First-principles data

formula & symmetry & case & observed & functional & remark & result \\
\hline
InBNSb & P3m1 & +0.75% equibiaxial strain in (11-20) & - & PBE & - & volume 17.9 Å³ per atom \\
ZrNbBSi & R3m & - & - & PET-OMat-S (machine-learned potential) & without LO-TO splitting & highest zone-center phonon frequency 528 cm⁻¹ \\
AlBN$_{2}$ & P-4m2 & -2% equibiaxial strain in (100) & - & PBEsol & - & mean electron effective mass 0.42 electron masses \\
Ta-Al compound TaAl & P4/mmm & - & - & r²SCAN & - & mean Fermi velocity 5.771 10⁵ m/s; Drude plasma energy (mean over directions) 5.514 eV; Drude plasma energy (in the basal plane) 4.842 eV; Drude plasma energy (along c) 6.657 eV; resistivity times mean free path, ρλ (mean over directions) 12.86 10⁻¹⁶ Ω m²; resistivity times mean free path, ρλ (in the basal plane) 15.96 10⁻¹⁶ Ω m² \\
indium gallium aluminum nitride InGa$_{2}$Al$_{3}$N$_{6}$ & Cm & under uniaxial strain of -1.5% in the [100] direction & - & PBEsol & - & hole mass (harmonic mean over directions) 0.607 m_e; energy relative to the unstrained cell 2.364 meV/atom; uniaxial stress, positive in tension -4.033 GPa \\
tetragonal bismuth(III) oxyiodide & P4/nmm & - & - & LDA & - & hole mass (harmonic mean over directions) 0.580 m_e \\
C15 ZrCo2 & Fd-3m & spins alternating (001) planes & - & rSCAN & doubtful: it includes the strain energy of another functional's geometry & energy relative to the ferromagnetic start 91.90 meV per Co atom \\
Zn2SSe & P-4m2 & -0.5% uniaxial strain along [100] & - & PBEsol & - & volume 20.7 Å³ per atom \\
InGaSSe & Pm & +1.5% uniaxial strain along [100] & - & PBE+D3(BJ) & - & longest distance from Se to its first shell of neighbours 2.629 Å; mean transverse strain -0.379 % \\
ZrO2 & Pca21 & -0.8% uniaxial strain along [001] & unstrained ZrO2 (Pca21): volume = 11.28 Å³/atom (diffraction) & r²SCAN+rVV10 & - & volume 11.3 Å³ per atom \\
Zn$_{3}$S$_{2}$Se & P3m1 & - & - & rSCAN & - & hole mass (harmonic mean over directions) 0.368 m_e \\
W2MoSi6 & C222 & - & - & r²SCAN & - & volume 13.3 Å³ per atom \\
Y2Ni2SiTe & R3m & -1% biaxial strain in the (0001) plane & - & PET-MAD-S 1.6 (machine-learned potential) & - & volume 19.7 Å³ per atom \\
AuTe2Cl & Cmcm & at 1 GPa & AuTe2Cl (Cmcm) at ambient pressure: volume = 26.16 Å³/atom (diffraction) & PBE & - & volume 27.4 Å³ per atom \\
yttrium indium aluminum oxide YIn$_{2}$AlO$_{6}$ & R3 & under uniaxial strain of +0.8% in the [0001] direction & - & PBEsol & - & hole mass (harmonic mean over directions) 2.140 m_e; energy relative to the unstrained cell 0.365 meV/atom; uniaxial stress, positive in tension 1.484 GPa \\
manganese tantalum phosphide MnTaP$_{2}$ & P-3m1 & - & - & LDA & - & density of states within about 0.2 eV of the Fermi level 0.587 states/eV per atom; mean Fermi velocity 3.109 10⁵ m/s; spin polarisation near the Fermi level -7.31 %; largest spin moment on one atom 1.789 μB \\